Simulation summary

Crystal & Symmetry & System & lab value & Method & Remark & Result \\
\hline
Pb$_5$S$_4$Te & Immm & - & - & DFT-PBEsol & doubtful: the gap is so narrow that the bands may be inverted & harmonic average of the effective mass of holes over crystal directions 0.113 mₑ \\
HfTi2Te6 & P-31c & - & - & rev-vdW-DF2 & - & E$_f$ -0.74 eV per atom \\
MnZnAsO & P4/nmm & V$_\text{As}^{0}$ center, cell size N$_{atoms}$ = 32 & - & DFT-PBEsol & doubtful & total spin magnetic moment of the cell 0.676 μB \\
Al$_2$Ga$_3$As$_4$Sb & Cm & (010) surface, slab thickness = 4.1 Å & - & DFT-HSE06 & - & avg. NN distance r$_{NN}$ 2.420 Å; slab thickness d between the centres of the outermost atoms 3.143 Å; minimum nearest-neighbour distance 2.393 Å \\
HfNH & F-43m & - & - & DFT-HSE06 & - & lattice constant a 4.931 Å; ρ 10.72 g cm⁻³; avg. NN distance r$_{NN}$ 2.135 Å; minimum nearest-neighbour distance 2.135 Å \\
TaZrHfSe$_6$ & R3 & - & - & DFT (LDA) & doubtful: it includes the strain energy of another functional's geometry & E$_f$ -1.14 eV per atom \\
In$_{12}$ScSr$_3$ & P4/mmm & Sr$_\text{i}^{0}$ center, cell size N$_{atoms}$ = 32 & - & DFT-PBEsol & - & DOS within ~0.4 eV of E$_F$ 0.508 states/eV per atom \\
stannite HgCu$_2$SiTe$_4$ & I-42m & (100) surface, slab thickness = 15.2 Å & - & DFT-r2SCAN & doubtful: the gap is so narrow that the bands may be crossed or inverted & computed electronic band gap 0.09 eV \\
SnZnRh$_4$Sc$_2$ & R-3m & - & - & DFT-r2SCAN & - & DOS within ~0.4 eV of E$_F$ 0.290 states/eV per atom \\
LaBS$_3$ & C2/m & - & LaBS3 (Pna21): band gap 2.9 eV (powder, diffuse reflectance) & DFT-HSE06 & - & computed maximum gap around the Fermi energy 2.881 eV; computed HOMO-LUMO gap 2.881 eV \\
Ga$_2$WHf$_2$ & P4/mbm & (100) surface, slab thickness = 3.4 Å & - & v2-sregTM & - & DOS within ~0.2 eV of E$_F$ 1.127 states/eV per atom \\
W7Cr6 & R-3m & - & - & HISS & - & computed electronic band gap 0.00 eV \\
VTiO$_4$ & P2$_1$/m & (010) surface, slab thickness = 9.2 Å & - & DFT-r2SCAN & - & surface formation energy 0.67 J m-2 \\
BiNd$_2$Sb$_3$O$_8$I$_2$ & I4mm & - & - & DFT-PBEsol & - & computed electronic band gap 0.00 eV \\
CuSr$_2$O$_2$Cl & R-3m & S$_\text{Cl}$ center, 1 out of 4 & - & MGGAC & - & total spin magnetic moment of the cell 1 μB; maximum site-projected spin moment 0.207 μB \\
Pb5Sn2S5Se2 & Cm & Al substituting for Pb (site 1 of 5), 1 in 15 & - & DFT-HSE06 & - & computed maximum gap around the Fermi energy 0.688 eV; computed HOMO-LUMO gap 0.000 eV \\